DFT results

## ZrTaNbMoS₈ (Pm), 2/2 SL
HSE06+D3(BJ) results
calculated bandgap energy: 0.0 eV

## Cr₄BC (P4/mbm), 2/2 SL
r2SCAN+rVV10 results
D(E) averaged from about 0.4 eV below to about 0.4 eV above EF: 0.770 states/eV per atom

## Nb₄Co₄InGa (Pmc2₁), 2/2 SL
GGA-PBEsol results
D(E) averaged from about 0.4 eV below to about 0.4 eV above EF: 0.660 states/eV per atom

## Nb₆CoRh (Pm3̄), 1/1 SL
r2SCAN-L results
remark: doubtful: it includes the strain energy of another functional's geometry
E_form: -0.1 eV per atom

## Ru₂Co₂Cu₂AlGa (P4mm), 1/1 SL
HSE results
calculated bandgap energy: 0.0 eV

## IrGaSi (P2/c), 2 + 2 superlattice
GGA-PBEsol results
E_form: -0.5 eV per atom

## Sc₄Te₂SeS (R3m), 1/1 SL
PET-OMAD-S (machine-learned potential) results
Voigt–Reuss–Hill shear modulus: 50.00 GPa
aggregate Young's modulus Y (VRH): 124.0 GPa
elastic stiffness c11: 134.4 GPa
elastic stiffness c12: 37.73 GPa
elastic stiffness c13: 56.94 GPa
elastic stiffness c33: 148.6 GPa

## Ni₃Au (C2/m)
TM results
remark: doubtful: it includes the strain energy of another functional's geometry
E_form: 0.1 eV per atom

## VNi₃ (Pmmn)
PET-OMat-S (machine-learned potential) results
Voigt–Reuss–Hill shear modulus: 89.01 GPa
aggregate Young's modulus Y (VRH): 233.1 GPa
maximum phonon frequency at Γ (simulation cell): 285.4 cm⁻¹
Poisson's ratio (Voigt–Reuss–Hill average): 0.309
polycrystalline longitudinal sound velocity: 6.180 km/s
polycrystalline transverse sound velocity: 3.246 km/s

## Mn₂FeIr₂CoAlGa (Pmm2), 1/1 SL
r2SCAN+rVV10 results
maximum local spin moment: 3.517 Bohr magnetons

## VWB4 (Pmmm), 1 + 1 superlattice
RPA@r2SCAN results
E_form: -0.4 eV per atom

## MoMnFeGa (F4̄3m)
MACE-MPA-0 (machine-learned potential) results
incompressibility: 197 GPa

## SiGe3C (Imm2)
GGA-PBEsol results
atomic volume: 17 A^3/atom

## LiYbAg2P2 (P-3m1)
GGA-PBEsol results
E_form: -0.6 eV per atom

## Mg₃ZnSeSTe₂ (Pm), 2/2 SL
PET-MAD-S 1.6 (machine-learned potential) results
E_form: -1.1 eV per atom

## MgCu2-type ZrV₂
PET-MAD-S 1.6 (machine-learned potential) results
Voigt–Reuss–Hill shear modulus: 29.88 GPa
aggregate Young's modulus Y (VRH): 81.99 GPa
elastic stiffness c11: 166.7 GPa
elastic stiffness c12: 76.89 GPa
elastic stiffness c44: 22.62 GPa
Poisson's ratio (Voigt–Reuss–Hill average): 0.372
expt.: Young's modulus = 54.5 GPa (resonant ultrasound spectroscopy)

## Te₂As₂S, sheet, parallel-stacked bilayer, Te on top of Te
sX-LDA results
CBM depth below vacuum: 4.2 eV

## Y2Hf4C3N3 (P2/c), 2 + 2 superlattice
PET-OMat-S (machine-learned potential) results
incompressibility: 205 GPa

## V₃Cr₃Sn₂ (R32), 1/1 SL
HSE results
D(E) averaged from about 0.4 eV below to about 0.4 eV above EF: 0.455 states/eV per atom

## Y₄AlGaSn₄ (Pmmn), 2/2 SL
PET-OMat-S (machine-learned potential) results
incompressibility: 63 GPa

## Y₂FeAu (P4/mmm)
HSE results
remark: doubtful
net spin moment: 0.5 Bohr magnetons per atom

## Nb2Ti2MoWCo2 (Pma2), 2 + 2 superlattice
GGA-PBEsol results
E_form: -0.1 eV per atom

## TiNbAl₂ (P4/mmm), 3/3 SL
GGA-PBEsol results
incompressibility: 138 GPa

## CaPbTl₂Se₂Br₂ (R3m), 1/1 SL
LDA results
remark: doubtful: it includes the strain energy of another functional's geometry
E_form: -1.2 eV per atom